Computed values

SrCaSn2O6 [P4/mmm] by SevenNet-0 (machine-learned potential) -> C44 66.63 GPa, ν_VRH 0.268, vL (polycrystal) 6.650 km s⁻¹, transverse wave speed cT in a polycrystalline solid 3.746 km s⁻¹, Debye temperature (elastic) 518.9 K
GeSn5N8 [I-4] by PET-OMat-S (machine-learned potential) -> C44 75.82 GPa, ν_VRH 0.286, calculated Vickers hardness (empirical relation) 6.774 GPa
SnSiO4 [I41md] by MACE-MPA-0+D3(BJ) (machine-learned potential) -> C44 107.9 GPa, ν_VRH 0.320, vL (polycrystal) 7.675 km s⁻¹, transverse wave speed cT in a polycrystalline solid 3.953 km s⁻¹, Debye temperature (elastic) 609.0 K
hcp Sc by MACE-MPA-0 (machine-learned potential) -> C44 28.55 GPa, ν_VRH 0.210, vL (polycrystal) 5.019 km s⁻¹, transverse wave speed cT in a polycrystalline solid 3.042 km s⁻¹, Debye temperature (elastic) 345.5 K [measured: C44 = 27.2 GPa (α, close-packed hexagonal, single crystal, 300 K), Poisson's ratio = 0.28 (α), longitudinal speed of sound = 5.57 km/s (polycrystal, transducer transit time), transverse speed of sound = 3.07 km/s, Debye temperature = 360 K (compiled low-temperature limit)]